[r2SCAN] Ba₂MnSe₄ (I4/mmm) (remark: not the ground state): V/N = 28.5 Å³/atom
[PBEsol] SrAg2GeSi (I4mm): V/N = 20.2 Å³/atom
[MACE-MPA-0 (machine-learned potential)] BeAs₂ (C2/c), -1.6% isotropic strain within the (001) plane: V/N = 19.2 Å³/atom
[SevenNet-0 (machine-learned potential)] InGaZnO₄ (indium gallium zinc oxide) (R3m): V/N = 12.2 Å³/atom
[r2SCAN-L] Hf2CN (P4/nmm): V/N = 12.0 Å³/atom
[HSE06] ordered RhAsTe₀.₇₅Se₀.₂₅ (R3): V/N = 18.9 Å³/atom
[HSE06+D3] AlSBr (C2/m): V/N = 27.7 Å³/atom
[SevenNet-l3i5 (machine-learned potential)] NdNi₄Sn (Cmmm): V/N = 15.9 Å³/atom
[HSE06] BaSn₂Te₃ (P3̄m1): V/N = 35.9 Å³/atom
[HSE06] Pd2CuSn (P4/mmm): V/N = 15.4 Å³/atom
[PBEsol] C49 hafnium digermanide, +2% uniaxial strain parallel to [001]: V/N = 17.5 Å³/atom; vs measured: unstrained HfGe2 (Cmcm): volume 18.03 Å³/atom (diffraction)
[PBEsol] hcp aluminium (P6₃/mmc), +1.6% uniaxial strain parallel to [0001] (remark: doubtful: the k-mesh, or the interpolation on it, may be too coarse): V/N = 16.5 Å³/atom; vs measured: unstrained Al (Fm-3m): volume 16.60 Å³/atom (diffraction)
[r2SCAN] Ta₄IrCu₃ (Pmmm): V/N = 15.0 Å³/atom
[PET-MAD-S 1.6+D3(BJ) (machine-learned potential)] C₂F₄ (tetrafluoroethene) (P2₁/c): V/N = 11.9 Å³/atom
[r2SCAN+D3(BJ)-ATM] Li10Zn4O9 (P42/nmc): V/N = 9.3 Å³/atom
[r2SCAN+rVV10] Nb₂CoCu (I4/mmm): V/N = 14.3 Å³/atom
[PBEsol] CaCd₂O₃ (Cmmm): V/N = 14.8 Å³/atom
[OFR2] B8 aluminium arsenide, -2% uniaxial strain parallel to [0001]: V/N = 17.8 Å³/atom; vs measured: unstrained AlAs (F-43m): volume 22.67 Å³/atom (diffraction)
[r2SCAN] HfO₂ (hafnium dioxide) (Pbcn), -1.5% uniaxial strain parallel to [001]: V/N = 12.0 Å³/atom; vs measured: unstrained HfO2 (P21/c): volume 11.53 Å³/atom (diffraction)
[PBEsol] CdZn₆Se₇ (R3m), -0.75% isotropic strain within the (0001) plane: V/N = 22.9 Å³/atom
[r2SCAN] As₃N₅ (C2/c): V/N = 15.3 Å³/atom
[r2SCAN] antifluorite dirubidium oxide, at 1.5 GPa: V/N = 24.4 Å³/atom; vs measured: Rb2O (Fm-3m) at ambient pressure: volume 25.52 Å³/atom (diffraction)
[r2SCAN+D3(BJ)] ScSbSe₃ (P2₁/m), +0.8% isotropic strain within the (001) plane: V/N = 26.4 Å³/atom
[r2SCAN+D3(BJ)] C₇H₁₀O₅ (P1), at 3 GPa: V/N = 7.2 Å³/atom; vs measured: C7H10O5 (P1) at ambient pressure: volume 8.71 Å³/atom (100 K, diffraction)